{"compound": "YSc₂AlN₄", "space_group": "Pmm2", "method": "DFT (PBEsol)", "average volume per atom [Å3/atom]": 11.4}
{"compound": "TaNbP4", "space_group": "Cm", "method": "PET-OMat-S (machine-learned potential)", "compression modulus [GPa]": 139}
{"compound": "Bi₂Te₃", "space_group": "R-3m", "system": "2D sheet, 1 monolayer", "method": "HSE06@PBE", "VBM depth below vacuum [eV]": 5.60, "lab value": "Bi2Te3 (R-3m): ionisation energy = 5.3 eV (photoemission threshold)"}
{"compound": "ilmenite-type MgMnO₃", "system": "Mnᵢ⁰ defect, 40-atom supercell, referenced to the pure elements", "method": "r2SCAN meta-GGA", "remark": "doubtful: it includes the strain energy of another functional's geometry", "energy of formation [eV]": 0.94}
{"compound": "ordered Cd₀.₅Zn₀.₅Se₀.₅Te₀.₅", "space_group": "P3m1", "system": "V_{Cd}⁰ defect, 36-atom supercell, referenced to the pure elements", "method": "DFT (PBE)", "remark": "doubtful: it includes the strain energy of another functional's geometry", "energy of formation [eV]": 2.26}
{"compound": "Ga₂O₃", "space_group": "R-3", "method": "MACE-MPA-0 (machine-learned potential)", "average volume per atom [Å3/atom]": 10.5, "lab value": "Ga2O3 (C2/m): volume = 10.44 Å³/atom (273 K, diffraction)"}
{"compound": "vacancy-ordered double perovskite Cs₂PbCl₆", "system": "(111) face, d_slab = 6.3 Å", "method": "PBE0@PBE", "electron affinity [eV]": 4.85}
{"compound": "Al2NP", "space_group": "R3m", "system": "(11-20) surface, 10.3 Å film", "method": "r2SCAN meta-GGA", "electron affinity [eV]": 3.93}
{"compound": "Al3PAsSb", "space_group": "P3m1", "system": "neutral Al-on-Sb antisite, 24-atom cell, from the pure elements", "method": "TPSS", "remark": "doubtful: it includes the strain energy of another functional's geometry", "energy of formation [eV]": 1.77}
{"compound": "orthorhombic WB", "method": "DFT (PBE)", "unit-cell parameter a [Å]": 3.179, "unit-cell parameter b [Å]": 8.501, "lattice constant c [Å]": 3.103, "density [g/cm3]": 15.42, "nearest-neighbor distance averaged over all atoms [Å]": 2.099, "separation of the closest pair of atoms [Å]": 1.866, "lab value": "a = 3.19 Å (oC8, on the paper's own axes), density = 16 g/cm³ (β)"}
{"compound": "TiCoSi", "space_group": "P-62m", "method": "DFT (PBE)", "formation energy from the elements [eV atom⁻¹]": -0.79}
{"compound": "ordered MgSn₀.₂₅Si₀.₇₅N₂", "space_group": "P3m1", "method": "MACE-MPA-0 (machine-learned potential)", "C44 [GPa]": 43.55, "maximum zone-centre vibrational frequency of the computational cell [cm^-1]": 959.5, "excess enthalpy over a mechanical mixture of P3m1 MgSiN₂ and P3m1 MgSnN₂ [meV atom⁻¹]": -17.38, "Hill-averaged Poisson ratio": 0.337, "polycrystalline longitudinal sound velocity [km/s]": 7.324, "S-wave velocity of the polycrystalline material [km/s]": 3.633}
{"compound": "SiO2", "system": "(110) film, about 11 Å thick, with S for the outermost O", "method": "HSE06 hybrid DFT", "electron affinity [eV]": 3.57}
{"compound": "Ba₃Pd₆P₃SbAs₂", "space_group": "Cm", "method": "DFT (PBEsol)", "density [g/cm3]": 7.332, "nearest-neighbor distance averaged over all atoms [Å]": 2.637, "unit-cell parameter a [Å]": 13.07, "unit-cell parameter b [Å]": 6.087, "lattice constant c [Å]": 8.377, "β (conventional cell) [deg]": 106.0}
{"compound": "BaN₂", "space_group": "C2/c", "system": "(010) face, d_slab = 4.4 Å", "method": "r2SCAN meta-GGA", "density of states N(E) averaged over approximately EF ± 0.2 eV [states/eV per atom]": 0.555}
{"compound": "ordered GaSb₀.₅P₀.₅", "space_group": "P-4m2", "method": "PBEsol+D3", "Debye characteristic temperature from elastic data [K]": 319.1}
{"compound": "ZrWC₂", "space_group": "P-6m2", "system": "(11-20) face, d_slab = 6.1 Å", "method": "DFT (PBEsol)", "E_surf [J m-2]": 2.68}
{"compound": "ordered NbAs₀.₅P₀.₅", "space_group": "Imm2", "method": "r2SCAN meta-GGA", "remark": "doubtful", "density of states N(E) averaged over approximately EF ± 0.2 eV [states/eV per atom]": 0.153, "avg. Fermi velocity vF [10⁵ m/s]": 3.329}
{"compound": "4H hexagonal Ag", "system": "(0001) face, d_slab = 11.7 Å", "method": "SCC-DFTB (tight binding)", "E_surf [J m-2]": 1.08, "lab value": "Ag (Fm-3m): mean surface energy = 1.14 J/m² (crystal-vapour)"}
{"compound": "LaScSi2O7", "space_group": "C2", "system": "neutral O vacancy (site 2 of 4), 33-atom cell, from the pure elements", "method": "r2SCAN meta-GGA", "energy of formation [eV]": 6.37}
{"compound": "BaMnGe", "space_group": "P4/nmm", "system": "(100) face, d_slab = 7.9 Å", "method": "DFT-LDA", "remark": "doubtful: this method may have relaxed the cell to another structure than the given one", "magnetization M [μ_B/atom]": 0.56}
{"compound": "ordered In₀.₅Al₀.₅N", "space_group": "Pmc2₁", "system": "(010) face, d_slab = 17.4 Å", "method": "DFT (PBE)", "nearest-neighbor distance averaged over all atoms [Å]": 1.961, "slab thickness between the outermost nuclei [Å]": 15.23, "separation of the closest pair of atoms [Å]": 1.895}
{"compound": "Li2MgZrO4", "space_group": "I-4m2", "method": "HSE06 hybrid DFT", "computed energy gap [eV]": 4.71}
{"compound": "ScBiSb₂Te₆", "space_group": "Cm", "system": "2D sheet, layer count 2", "method": "rVV10", "computed minimum vertical band gap [eV]": 0.531}